DFT results

Crystal, Symmetry, Case, Theory, Remark, Result, measured
CoAuIn₃ intermetallic, "P3m1, trigonal", "(11-20) surface, 4.5 Å thick", DFT-HSE06, doubtful: it includes the strain energy of another functional's geometry, surface energy 0.86 J/m², -
L12 TaIr3, Pm-3m, -, DFT-r2SCAN, -, volume 14.9 Å³ per atom, volume 14.70 Å³/atom (diffraction)
Heusler TiRu₂Si, -, "(110) surface, 18.9 Å thick", optB88-vdW, doubtful: it includes the strain energy of another functional's geometry, surface energy 2.57 J/m², -
Mg₆SSe₅, "C2/m, monoclinic", -, SCAN, doubtful: it includes the strain energy of another functional's geometry, formation energy -1.47 eV per atom, -
zirconium titanium platinum silicide ZrTi₄Pt₃Si₈, "Pm, monoclinic", "substitutional Co impurity at the Pt site (Co_Pt) (site 2 of 3), sublattice concentration 1/6", DFT-r2SCAN, -, substitution energy 0.71 eV, -
skutterudite iridium triarsenide, -, "substitutional Rh impurity at the Ir site (Rh_Ir), sublattice concentration 1/8", r2SCAN+rVV10, -, substitution energy -0.04 eV, -
In₂Ga₂AsSb₃, "P3m1, trigonal", -, DFT-r2SCAN, -, formation energy -0.20 eV per atom, -
Ti2ZnN, P63/mmc, "(10-10) surface, 12.9 Å film", DFT-HSE06, -, work function 3.92 eV, -
FeAl, Pm-3m, "Ru substituting for Al, 1 in 16", v2-sregTM, -, density of states within about 0.4 eV of the Fermi level 1.036 states/eV per atom; spin polarisation near the Fermi level -56.49 %; largest spin moment on one atom 1.000 μB, -
PdAu₃Cu₂In₃ intermetallic, "P-62m, hexagonal", "neutral Au-on-In antisite defect (Au_In), periodic cell with 27 atoms", DFT-r2SCAN, -, mean outward shift of the defect site's first shell of neighbours -0.016 Å; largest shift of a host atom 0.128 Å, -
Hf₈Al₂C₃N₃, "P-3m1, trigonal", "substitutional O impurity at the N site (O_N) (site 2 of 2), sublattice concentration 1/9", DFT-r2SCAN, -, lattice constant a 3.249 Å; lattice constant c 24.66 Å; mean distance from the doped site to its 6 nearest neighbours 2.310 Å; change in volume per atom 0.034 %, -
TiPdIn intermetallic, -, "thin (10-10)-oriented layer, about 8 Å thick, with gallium in place of the outermost indium", DFT-HSE06, -, density of states within about 0.2 eV of the Fermi level 0.585 states/eV per atom, -
MgZn3Cd2S2Se4, Cm, -, PET-OMAD-S (machine-learned potential), -, bulk modulus 58 GPa, -
ordered Hf₀.₆Zr₀.₄Se₂, -, atomically thin sheet, WC, -, electron affinity 5.11 eV, -
IrPt3Ni3, R-3, -, DFT (LDA), doubtful: it includes the strain energy of another functional's geometry, formation energy 0.03 eV per atom, -
Ga2Al6As5Sb3, Cm, "neutral Ga vacancy (next to 2 As and 2 Sb), 32-atom cell", DFT-HSE06, -, theoretical gap between filled and empty levels 0.000 eV, -
LaScPd₂Ga₂ intermetallic, "P-3m1, trigonal", -, r2SCAN+SOC, -, formation energy -0.91 eV per atom, -
TiMo₂Al₈ intermetallic, "Cm, monoclinic", "neutral missing Al atom (v_Al) (site 8 of 8), periodic cell with 33 atoms", DFT-HSE06, -, density of states within about 0.4 eV of the Fermi level 0.259 states/eV per atom, -
rubidium manganese vanadium bromide RbMnVBr₆, "P312, trigonal", "(11-20) surface, 10.0 Å thick", DFT-r2SCAN, -, largest spin moment on one atom 4.630 μB, -
In2TeS, Pmn21, "(110) surface, 6.3 Å film", DFT-PBEsol, -, electron affinity 3.81 eV, -
lanthanum tin selenide LaSnSe, "P4/nmm, tetragonal", "(100) surface, 16.7 Å thick", DFT-PBEsol, doubtful, density of states within about 0.2 eV of the Fermi level 0.418 states/eV per atom, -
Pb3SnS4, Cmmm, "Al substituting for Pb (site 2 of 2), 1 in 12", PET-OMat-S (machine-learned potential), -, substitution energy -0.44 eV, -
Ba₄Mg₄As₃PO₂, "Amm2, orthorhombic", -, DFT (LDA), doubtful: it includes the strain energy of another functional's geometry, formation energy -1.66 eV per atom, -
Ga4AlN5, Imm2, "C substituting for N (next to 4 Ga), 1 in 25", DFT-HSE06, -, theoretical widest gap near the Fermi level 2.941 eV; theoretical gap between filled and empty levels 0.000 eV, "Al0.2Ga0.8N (alloy, P63mc): optical gap 3.88 eV (film, 298 K, n-type, on sapphire, transmission cut-off near 320 nm, optical transmission)"